First-principles data

Compound; Symmetry; Case; Functional; Remark; Result; expt.
PtSnZrS6; #156; -; HSE06+D3(BJ); -; cell volume per atom 20.1 Å³/atom; -
kesterite CZGS; -; -; HSE; -; lowest ω_opt(Γ) (< 0 if imaginary) 77.01 cm-1; -
Al5CoLa; #123; -; PBEsol+SOC; -; electronic DOS in a window of about ±0.2 eV centered on the Fermi energy 0.281 states/eV per atom; -
BaCd2AgZn; I4mm; -; r²SCAN; -; "mass per unit volume 6.950 g/cm3; average nearest-neighbour interatomic distance 2.901 Å; a 4.605 Å; unit-cell edge length c 12.07 Å; average of the 4 shortest interatomic distances from the Cd site 2.844 Å"; -
AlMn3V2; #65; ε_[100] = -0.8%, uniaxial; r²SCAN; doubtful; "electronic DOS in a window of about ±0.2 eV centered on the Fermi energy 0.339 states/eV per atom; electron spin polarization in an energy window around E_F 61.48 %; largest local spin magnetic moment μ_spin 3.119 μB; strain energy per atom 0.633 meV per atom; uniaxial stress σ (positive in tension) -1.767 GPa"; -
AlGa2As3; #156; -; GGA-PBEsol; -; "lowest ω_opt(Γ) (< 0 if imaginary) 57.76 cm-1; directionally averaged lattice thermal conductivity κ_L at 300 K 32.17 W/m·K; lattice thermal conductivity perpendicular to the c axis at 300 K 34.89 W/m·K; Tr(κ_L)/3 at 300 K with zero isotopic mass variance 32.60 W/m·K"; -
PtNi3Ta6; #38; -; GGA-PBEsol; doubtful: it relaxed to a cell whose proportions differ from the given one's by over 8%; cell volume per atom 15.3 Å³/atom; -
Ga3V2; #12; -; r²SCAN; without LO-TO splitting; ω_max(Γ) 285 cm-1; -
NaAgF6; R-3; +2% uniaxial strain along [1-100], other dimensions held; GGA-PBEsol; without LO-TO splitting; ω_max(Γ) 622 cm-1; -
Sn3Ge2S10; #164; -0.8% (0001) biaxial strain; vdW-DF3-opt1; -; calculated E_g 0.50 eV; -
AgK2Sb; #63; ε_[100] = -2.25%, uniaxial; PET-OMat-S+D3(BJ) (machine-learned potential); -; cell volume per atom 32.4 Å³/atom; unstrained AgK2Sb (C2221): volume 33.97 Å³/atom (diffraction)
HfPdCuIn; Imm2; -; GGA-PBEsol; -; calculated E_g 0.00 eV; -
stannic oxide; #62; -; SevenNet-0 (machine-learned potential); -; cell volume per atom 12.2 Å³/atom; SnO2 (P42/mnm): volume 11.92 Å³/atom (diffraction)
Ga2Al3ZnCa3; #189; with the lattice vectors of Ca3ZnAl3Sn2; TM; -; electronic DOS in a window of about ±0.2 eV centered on the Fermi energy 0.478 states/eV per atom; -
CaMgSi; F-43m; -; PET-OMAD-S (machine-learned potential); -; bulk elastic modulus 44 GPa; -
Ni2ZrLaGe2; #164; -; SevenNet-0 (machine-learned potential); -; formation energy -0.80 eV per atom; -
InAg2; #71; -; GGA-PBEsol; -; "electronic DOS in a window of about ±0.2 eV centered on the Fermi energy 0.276 states/eV per atom; direction-averaged Drude plasma frequency 8.309 eV; direction-averaged resistivity scaling figure of merit (ρ_0λ) 9.630 10⁻¹⁶ Ω m²"; -
Al3GaN4; #166; -; GGA-PBEsol; -; cell volume per atom 8.6 Å³/atom; -
GaZn5; P-3m1; -; r²SCAN; -; formation energy 0.06 eV per atom; -
TlLi2AsSe4; #121; -; r²SCAN; -; reciprocal of the direction-averaged inverse hole effective mass 0.486 m₀; -
Ba4O3; P-43m; -; r²SCAN; -; cell volume per atom 31.8 Å³/atom; -
PdMn7; Fm-3m; -3% biaxial strain in the (001) plane; HSE; -; calculated E_g 0.00 eV; -
Sn2TaS2Se4; #156; -; rev-vdW-DF2; -; calculated E_g 0.00 eV; -
MnPb2TeO6; #225; -; HSE; not the ground state; lowest ω_opt(Γ) (< 0 if imaginary) -144.4 cm-1; -
CdNaCl3; #221; -; GGA-PBEsol; -; cell volume per atom 27.1 Å³/atom; -
SnOsNbLi; #216; -; SCAN; -; calculated direct gap E_g,dir 1.575 eV; -
cadmium metaborate; #66; ε_[100] = -1.6%, uniaxial; r²SCAN+D3(BJ)-ATM; -; "strain energy per atom 3.546 meV per atom; uniaxial stress σ (positive in tension) -7.616 GPa"; -
AuCs2Br; #166; -; vdW-DF2; -; formation energy -1.42 eV per atom; -
Au2CuSbSe4; I-42m; at 1.5 GPa; r²SCAN; -; electronic DOS in a window of about ±0.2 eV centered on the Fermi energy 0.401 states/eV per atom; -
Al3In2As3P2; #160; under an applied pressure of 1.5 GPa; r²SCAN; -; static ε_r 10.9; -
GaInSSe2; #9; -; r²SCAN; -; calculated E_g 1.50 eV; -
AlTa2B; #194; -; r²SCAN; -; formation energy -0.52 eV per atom; -